Computed values

MEAM (force field) gives bcc Nb (-0.75% uniaxial strain along [001]) a V/N of 18.0 Å³/atom. Experimentally, unstrained Nb (Im-3m) has a volume of 18.56 Å³/atom (diffraction).